First-principles data

Cs2SrMg2S4 in C2/m, monoclinic, (001) plane strained biaxially by -1.6% | PBEsol+D3(BJ) | calculated bandgap energy: 2.95 eV
Mg2STe in P3m1, trigonal, (0001) plane strained biaxially by +0.75% | DFT-HSE06 | calculated bandgap energy: 2.41 eV
Nb3W3Ge2Si in P-62m | DFT (LDA) | calculated bandgap energy: 0.00 eV
HfZrO4 in P-4m2 | GLLB-SC | calculated bandgap energy: 7.44 eV
AlGa4N4P in Cm, monoclinic | GW (G₀W₀@r2SCAN) | calculated bandgap energy: 1.32 eV
ScTlSSe in P-6m2 | B1WC | calculated bandgap energy: 1.39 eV
Sr2PdAgP2 in P-6m2, hexagonal | DFT-HSE06 | calculated bandgap energy: 0.00 eV
NaRbSeO4 in I-4 | rSCAN | calculated bandgap energy: 4.63 eV
W3Rh in Fm-3m | DFT-HSE06 | calculated bandgap energy: 0.00 eV
GeMg4SeTe4 in I4/mmm, tetragonal, at 4 gigapascals | mBJ | calculated bandgap energy: 1.02 eV
AsPO2F6 in P-1, triclinic, at 4 gigapascals | r2SCAN+D3(BJ) | calculated bandgap energy: 5.95 eV
SrRuO3 in I4/mcm, +0.5% biaxial strain in the (110) plane | WC | calculated bandgap energy: 0.00 eV [experimental value: unstrained SrRuO3 (Pnma): band gap = 0 eV (a metal, no gap)]
Ba2SrSc in P4mm | DFT-HSE06 | calculated bandgap energy: 0.00 eV
Sn5SSe3Te in R3m, rhombohedral, lattice fixed to that of Pb5SSe3Te | DFT-HSE06 | calculated bandgap energy: 0.50 eV
NiCu3 in C2/m | DFT-r2SCAN | calculated bandgap energy: 0.00 eV [experimental value: Cu0.75Ni0.25 (alloy, Fm-3m): band gap = 0 eV (metallic, no gap)]
InGa3P2Sb2 in P3m1, trigonal | rMGGAC | calculated bandgap energy: 0.46 eV
wurtzite magnesium telluride in P63mc, hexagonal, -3% uniaxial strain parallel to [11-20] | DFT-PBEsol | calculated bandgap energy: 2.30 eV [experimental value: unstrained MgTe (β, wurtzite, P63mc): band gap = 3.49 eV (direct)]
Sn5S4Se in R-3m | vdW-DF-cx | calculated bandgap energy: 0.00 eV [experimental value: SnS0.8Se0.2 (alloy, orthorhombic, Pnma): smallest direct gap = 1.2 eV (film, UV-Vis transmission)]
HgZn5Te6 in P3m1, trigonal | PBE0 | calculated bandgap energy: 1.99 eV
PtIr3Ge2Si2 in Amm2 | DFT (LDA) | calculated bandgap energy: 0.00 eV
RbH2SeI in Pmma, orthorhombic | DFT (LDA) | calculated bandgap energy: 3.15 eV
Li2SnSSe2 in Imm2 | DFT-HSE06 | calculated bandgap energy: 1.69 eV
NaLaTe2 in P-3m1 | DFT-HSE06 | calculated bandgap energy: 2.05 eV
Si3GeO8 in C2, monoclinic | DFT-HSE06 | calculated bandgap energy: 6.74 eV
SnVGe2 in Pmc21, orthorhombic | PBEsol+DMFT | calculated bandgap energy: 0.00 eV
Zr2Nb2CN3 in Cmmm, orthorhombic | DFT-HSE06 | calculated bandgap energy: 0.00 eV
LiCdAlTe3 in Cm, monoclinic | WC | calculated bandgap energy: 1.31 eV
Zr2ZnGa in P4/mmm | DFT-HSE06 | calculated bandgap energy: 0.00 eV
AlB2N2P in I-4m2, tetragonal, +1.5% uniaxial strain parallel to [110] | DFT-r2SCAN | calculated bandgap energy: 1.40 eV
Cs2RbKCl2F2 in P2/m, monoclinic | DD-RSH-CAM | calculated bandgap energy: 9.29 eV
In3Ga2As4P in R3m, rhombohedral | CAM-B3LYP | calculated bandgap energy: 2.64 eV
Mo2Ru3Ir2Rh in Amm2, orthorhombic | HSE03+SOC | calculated bandgap energy: 0.00 eV